Calculated properties

When the titanium vanadium oxide TiV3O6 (space group R3m) is calculated with PBEsol+U, the net magnetic moment μ is 0.3 Bohr magnetons per atom.

When intermetallic CoAg (space group Pm-3m) is calculated with LDA, the net magnetic moment μ is 0.8 Bohr magnetons per atom.

When Co3CAs (space group Cmcm) is calculated with PBE, the net magnetic moment μ is 0.0 Bohr magnetons per atom.

We ran PBE on Ni2In-type MnCoGe ((0001) plane strained biaxially by +2.4%, remaining dimensions unchanged) and found that its net magnetic moment μ is 1.1 Bohr magnetons per atom. Experimentally, unstrained MnCoGe (P63/mmc) has a net moment of 0.927 μB/atom.

When MnS (space group Cmc21) (-0.5% uniaxial strain along [001]) is calculated with PBEsol, the net magnetic moment μ is 0.0 Bohr magnetons per atom.

We ran MS2 on rhombohedral bismuth ferrite ((10-10) biaxial strain, ε = -3%) (remark: not the ground state) and found that its net magnetic moment μ is 0.2 Bohr magnetons per atom. In the lab, BiFeO3 (perovskite) shows a saturation moment per atom of 0.01 μB (in a saturating field, 5 K, weak ferromagnetism of canted antiferromagnet, epitaxial film, SQUID magnetometry).

When FeMnSSe (space group R3m) (cell parameters taken from MgMnSSe) is calculated with PBEsol, the net magnetic moment μ is 2.0 Bohr magnetons per atom.

We ran r2SCAN on HfV3S4O4 (space group Cmmm) (cell parameters taken from HfW3S4O4) and found that its net magnetic moment μ is 0.3 Bohr magnetons per atom.